Within DFT-PBEsol, SrGeBr in R-3m is found to have a shear modulus (Hill average) of 11.72 GPa, a Young's modulus (Hill average) of 30.39 GPa, a Poisson's ratio (Hill average) of 0.297, a longitudinal speed of sound in a polycrystal of 3.041 km/s, a transverse speed of sound in a polycrystal of 1.634 km/s and an elastic Debye temperature of 174.2 K.
NbRuNiCu in Pmmm was studied in DFT-HSE06, where its transverse speed of sound in a polycrystal equals 3.219 km/s and its elastic Debye temperature equals 454.0 K.
Within revPBE0, gallium oxide (GaO) in I4/mmm is found to have a calculated band gap of 3.5 eV.
Within r²SCAN+SOC, NbTaC2 in R-3m is found to have a volume of 11 Å³ per atom.
Hf4PtPd intermetallic in P4/mmm (+1.2% uniaxial deformation along [001]) was studied in TM, where its volume equals 19 Å³ per atom.
Within DFT-HSE06, HfSc3Ta4Ga4 intermetallic in I4mm (-3% uniaxial deformation along [100]) is found to have a calculated band gap of 0.0 eV.
Within rev-vdW-DF2, AuSbS2 in Cm is found to have a formation energy of 0.0 eV per atom.
Within BEEF-vdW, ordered HgBr1.5I0.5 in Cm (P = 1 GPa) is found to have a volume of 36 Å³ per atom.
Within DFT-PBEsol, Zr3CuPtNiAl3 in P-6 is found to have an elastic constant C44 of 98.16 GPa, a Poisson's ratio (Hill average) of 0.302, a longitudinal speed of sound in a polycrystal of 5.622 km/s, a transverse speed of sound in a polycrystal of 2.996 km/s and an elastic Debye temperature of 392.2 K.
Within SevenNet-0 (machine-learned potential), Cd4Hg2Se2TeS3 in C2 is found to have a volume of 29 Å³ per atom.
Pt2Mo-type MoNi2 (ε_biax = -1.5% in the (001) plane) was studied in DFT-HSE06, where its volume equals 12 Å³ per atom.
Pb2Fe2OS2F2 in I4/mmm (P = 6 GPa) was studied in PBEsol+DMFT, where its largest lasting moment of a d shell in the paramagnet equals 3.751 μB and its largest instantaneous moment of a d shell equals 3.788 μB.
Within DFT-r2SCAN, lanthanum cobalt boride (LaCo2B2) in I4/mmm (ε_biax = -3% in the (001) plane) is found to have a phonon-limited resistivity at 300 K of 21 μΩ cm. As measured, unstrained LaCo2B2 (I4/mmm) has a resistivity of 70 μΩ cm (polycrystal, 300 K, DC four-probe).
Y2Co2RhSn intermetallic in C2/m (lattice parameters set to Y2Co2RhGe values) was studied in DFT-r2SCAN (remark: without LO-TO splitting), where its highest zone-center phonon equals 355 cm⁻¹.
Within MACE-MPA-0 (machine-learned potential), Ca4Ga6O13 in I-43m is found to have a volume of 16 Å³ per atom.
Within DFT-r2SCAN, sodium gold chloride (NaAu2Cl3) in I4/mmm (lattice parameters set to NaAg2Cl3 values) is found to have a density of states within about 0.2 eV of the Fermi level of 0.138 states/eV per atom.
Within DFT-r2SCAN, In2Ga4NP4As in P1 (ε_biax = -0.5% in the (100) plane) is found to have an energy relative to the unstrained cell of 0.506 meV/atom and a mean in-plane stress, positive in tension of -0.799 GPa.
Within SCAN, ordered ZrIn0.5Al0.5 in P4/mmm (ε_biax = +0.5% in the (100) plane) is found to have a density of states within about 0.2 eV of the Fermi level of 0.611 states/eV per atom, a mean Fermi velocity of 4.374 10⁵ m/s, an energy relative to the unstrained cell of 0.700 meV/atom and a mean in-plane stress, positive in tension of 1.070 GPa.
Within DFT-HSE06, Ti2AlC in R3m is found to have a volume of 14 Å³ per atom.
Within WC+SOC, Sr2RhGa in R3m is found to have a calculated band gap of 0.0 eV.
PSCl in P3m1 was studied in PET-MAD-S 1.6+D3(BJ) (machine-learned potential), where its lowest optical phonon at the zone centre (negative if imaginary) equals 58.33 cm⁻¹.
Ti2Al3Ag3 intermetallic in Pm was studied in DFT-PBEsol (remark: doubtful: the cells may differ in a second way, such as a distortion that only some of them made, so their differences needn't come from the stated change), where its formation energy equals -0.2 eV per atom.
Ca2AlNO2 in Cmc21 was studied in DFT-PBEsol, where its static dielectric constant equals 9.
Within r²SCAN+SOC, ZnSiAsSb in Cc is found to have a calculated smallest direct gap of 1.090 eV.
scandium zirconium silicide (ScZr2Si) in I-4m2 (lattice parameters set to ScZr2Al values) was studied in PET-OMAD-S (machine-learned potential), where its lowest optical phonon at the zone centre (negative if imaginary) equals 127.4 cm⁻¹.
Within MS1, TiW2 in Fd-3m is found to have a formation energy of 0.0 eV per atom.
Ca3BSbO3 in P63/mmc was studied in SCAN+rVV10, where its volume equals 18 Å³ per atom.
TaMoVCrC2 in P4mm (-1% uniaxial deformation along [110]) was studied in MS-PBEl, where its density of states within about 0.2 eV of the Fermi level equals 0.508 states/eV per atom, its energy relative to the unstrained cell equals 2.279 meV/atom and its uniaxial stress, positive in tension equals -6.075 GPa.
calcium zinc oxide (Ca2Zn3O5) in R3m was studied in DFT-HSE06, where its volume equals 14 Å³ per atom.
strontium bromide (SrBr2) in Fm-3m (lattice parameters set to BaBr2 values) was studied in revPBE0, where its calculated band gap equals 5.7 eV.
Within DFT (LDA), cobalt silicide (Co2Si) in P-62m is found to have a density of states within about 0.2 eV of the Fermi level of 1.112 states/eV per atom, a spin polarisation near the Fermi level of -43.39 % and a largest spin moment on one atom of 0.868 μB.
Cs2SiS3 in C2/m was studied in SCAN0, where its calculated smallest direct gap equals 5.018 eV.